orthorhombic Ti₃Co₂NiSi₃ (Amm2, No. 38) | PBEsol | mean atomic volume 12.6 Å^3/atom
tetragonal ordered CuGa₀.₅In₀.₅Se₂ (I4̄, No. 82), +2.4% (001) biaxial strain | PBE (remark: doubtful: it includes the strain energy of another functional's geometry) | energy relative to the unstrained structure -5.185 meV atom⁻¹
cubic ordered Sn₀.₁₂₅Si₀.₃₇₅Ge₀.₅ (P4̄3m, No. 215), +2% (001) biaxial strain | LDA (remark: without LO-TO splitting) | top zone-centre optical mode 378 1/cm
marcasite-type OsP2 (Pnnm), -1% uniaxial strain along [100] | MACE-MPA-0 (machine-learned potential) | mean atomic volume 14.8 Å^3/atom; vs measured: unstrained OsP2 (Pnnm): volume = 14.45 Å³/atom (120 K, diffraction)
Ti3Hf2W3Si8 (Pmm2) | PET-OMat-S (machine-learned potential) | E_f -0.29 eV/atom
monoclinic Ti₃TaO₈ (P2/m, No. 10) | PBE | net magnetization 0.07 μB/atom
rhombohedral ordered Hf₀.₈Zr₀.₂N (R3̄m, No. 166), -0.5% (0001) biaxial strain | PBE | mean atomic volume 11.7 Å^3/atom
trigonal Sc₃C₂Cl (P3̄m1, No. 164) | HSE06 | calculated min. direct gap 1.309 eV